- monoclinic ordered In$_{0.25}$Ga$_{0.75}$Se (Cm, no. 8): PET-MAD-S 1.6+D3(BJ) (machine-learned potential) V/N 25.6 Å³/atom
- trigonal ordered W$_{0.5}$Mo$_{0.5}$S$_{0.25}$Se$_{1.75}$ (P3m1, no. 156), under biaxial strain of -0.8% in the (0001) plane: PBE+D3(BJ) V/N 19.2 Å³/atom
- In3AlN4 (Pm): PET-OMat-S+D3(BJ) (machine-learned potential) V/N 14.3 Å³/atom
- monoclinic Li$_{2}$FeO$_{3}$ (C2/m, no. 12), under biaxial strain of -1% in the (001) plane: PBEsol V/N 7.8 Å³/atom
- vacancy-ordered double perovskite Cs$_{2}$TeCl$_{6}$: PBEsol V/N 31.3 Å³/atom [expt.: volume = 31.69 Å³/atom (diffraction)]
- tetragonal InNaO (P4/mmm, no. 123): PBE V/N 17.5 Å³/atom
- AgZn2InTe4 (I-42m): PBEsol V/N 30.4 Å³/atom
- Zr2GeSiO8 (R3m), at 1.5 GPa: rigid-ion Morse (force field) V/N 25.1 Å³/atom
- B2 NbRu (Pm-3m, no. 221): PBE V/N 16.0 Å³/atom [expt.: volume = 16.14 Å³/atom (diffraction)]
- orthorhombic TiNb$_{3}$O$_{8}$ (Immm, no. 71): PBEsol V/N 11.3 Å³/atom
- cubic HScO$_{2}$ (Pa-3, no. 205): PET-OMat-S (machine-learned potential) V/N 9.0 Å³/atom
- trigonal ordered BaHf$_{0.5}$Ti$_{0.5}$Se$_{3}$ (P-3m1, no. 164), [0001] axis strained uniaxially by +3%: PBEsol V/N 26.5 Å³/atom
- monoclinic Zr$_{2}$TiSnS$_{8}$ (P2/m, no. 10), [100] axis strained uniaxially by +1.5%: LDA V/N 20.4 Å³/atom
- rhombohedral ordered MnS$_{0.5}$Se$_{0.5}$ (R-3m, no. 166), under biaxial strain of +1.5% in the (0001) plane: PBEsol V/N 17.4 Å³/atom
- Hf3NbC4 (Pm-3m), at 16 GPa: PET-MAD-S 1.6 (machine-learned potential) V/N 11.4 Å³/atom
- tetragonal WP (I4$_{1}$md, no. 109), [100] axis strained uniaxially by +3%: SevenNet-0 (machine-learned potential) V/N 14.6 Å³/atom [expt.: unstrained WP (Pnma): volume = 14.39 Å³/atom (diffraction)]
- trigonal CdZn$_{2}$Te$_{3}$ (P3m1, no. 156), [1-100] axis strained uniaxially by +1%: bond-order (force field) V/N 29.6 Å³/atom
- ZrV3Si8 (C222): SevenNet-l3i5 (machine-learned potential) V/N 13.7 Å³/atom
- monoclinic ordered LuTa$_{0.5}$Nb$_{0.5}$O$_{4}$ (C2, no. 5): PBE V/N 12.0 Å³/atom
- trigonal ordered In$_{0.25}$Ga$_{0.75}$N (P3m1, no. 156): PBEsol V/N 12.3 Å³/atom
- GeSi3 (R3m): GFN1-xTB (tight binding) V/N 22.5 Å³/atom
- orthorhombic Mg$_{3}$Pb$_{5}$O$_{8}$ (Imm2, no. 44): SevenNet-0 (machine-learned potential) (remark: doubtful: it relaxed to a cell whose proportions differ from the given one's by over 8%) V/N 23.1 Å³/atom
- monoclinic Co$_{7}$Cu (C2/m, no. 12), [001] axis strained uniaxially by +1%: MACE-MPA-0 (machine-learned potential) V/N 11.1 Å³/atom
- rhombohedral ordered Ba$_{0.5}$Sr$_{0.5}$O (R-3m, no. 166), under biaxial strain of -2.4% in the (11-20) plane: PBEsol V/N 18.3 Å³/atom